Simulation summary

With r2SCAN, we obtain for Ga2 In3 P3 Sb2 (Cm, no. 8) a mean atomic volume of 26.7 Å³/atom.
With PET-OMat-S (machine-learned potential), we obtain for Mn2Fe2Co (Cm) a mean atomic volume of 10.8 Å³/atom.
With PBEsol, we obtain for MnCo₃Fe₆Ni₆ intermetallic (I4mm, no. 107) a mean atomic volume of 10.7 Å³/atom.
With r2SCAN, we obtain for As1 Cu1 N1 P1 (C2, no. 5) a mean atomic volume of 14.6 Å³/atom.
With N12, we obtain for titanium silver sulfide (Ti₃Ag₃S₈) (R-3m, no. 166) a mean atomic volume of 19.3 Å³/atom.
When USb (Fm-3m) is measured, the volume is 29.45 Å³/atom (diffraction). Calculations on NaCl-type USb with r2SCAN yield a mean atomic volume of 32.3 Å³/atom.
Calculations on Cu₃AuAg₂Zn₈ intermetallic (Pm, no. 6) with PBEsol yield a mean atomic volume of 14.5 Å³/atom.
Calculations on Sn₂HgBi₂ intermetallic (P-1, no. 2) with LDA yield a mean atomic volume of 27.6 Å³/atom.